Simulation summary

PBEsol predicts that Cu$_{2}$CdTiS$_{4}$ [I$\bar{4}$2m] ((110) biaxial strain, ε = -0.75%) has a volume of 19.4 Å³ per atom.
PBE predicts that Ga$_{3}$PBiSb [P3m1] has a volume of 28.4 Å³ per atom.
In the lab, AgInO2 (R-3m) shows a volume of 14.63 Å³/atom (diffraction). r2SCAN+rVV10 predicts that delafossite silver indium oxide has a volume of 14.6 Å³ per atom.
r2SCAN gives TiTaC$_{2}$ [P4/mmm] (uniaxial strain ∥ [100]: -1%) a N(E) within ~0.2 eV of E$_{F}$ of 0.280 states/eV per atom, a mean Fermi velocity ⟨v$_{F}$⟩ of 7.292 10⁵ m/s, an energy difference ΔE with respect to the unstrained lattice of 1.826 meV/atom and a σ (uniaxial, tension positive) of -5.485 GPa.
PET-MAD-S 1.6 (machine-learned potential) gives GaInAsN [R3m] a lowest zone-centre optic mode frequency (negative when imaginary) of 63.29 1/cm.
PBE+U predicts that Sr$_{5}$Mn$_{2}$BiO$_{10}$ [I4/mmm] has a largest on-site spin moment of 3.560 Bohr magnetons.
PBE predicts that HfMnAl [Amm2] has an enthalpy of formation of -0.35 eV atom⁻¹.
In the lab, La2Al2O6 (R-3c) shows a formation enthalpy of -3588 kJ/mol (298 K). r2SCAN gives cubic lanthanum aluminate an enthalpy of formation of -3.69 eV atom⁻¹.
PBE predicts that Au$_{2}$PbS$_{3}$ [Cc] has a crystal density of 5.506 g/cm³, a mean nearest-neighbour distance of 2.377 Å, a cell parameter a of 7.814 Å, a cell length b of 16.05 Å, a c of 6.709 Å and an interaxial angle β in the conventional cell of 91.58 deg.
PBE predicts that Pd$_{2}$Ni$_{2}$AuIn$_{5}$ [Pm] ((001) biaxial strain, ε = -2%) has a calculated energy gap of 0.00 eV.
r2SCAN predicts that LiYCu$_{4}$ [F$\bar{4}$3m] (uniaxial strain ∥ [110]: -1.5%) has a calculated energy gap of 0.00 eV.
PBE gives Ta2Al3C4 [P63/mmc] a volume of 11.3 Å³ per atom.
PBEsol gives Ge3Sn [P3m1] a volume of 25.7 Å³ per atom.
r2SCAN predicts that divanadium nitride [R$\bar{3}$m] (fixed Mo$_{2}$N cell) has a N(E) within ~0.2 eV of E$_{F}$ of 0.976 states/eV per atom and a mean Fermi velocity ⟨v$_{F}$⟩ of 2.566 10⁵ m/s.
r2SCAN gives Ti$_{2}$TaNbN$_{4}$ [P2/m] (P = 8 GPa) a N(E) within ~0.2 eV of E$_{F}$ of 0.412 states/eV per atom.
PBE predicts that K$_{2}$AgCoF$_{6}$ [Fm$\bar{3}$m] has a N(E) within ~0.2 eV of E$_{F}$ of 0.991 states/eV per atom, a spin polarisation in the vicinity of the Fermi level of -69.78 % and a largest on-site spin moment of 2.669 Bohr magnetons.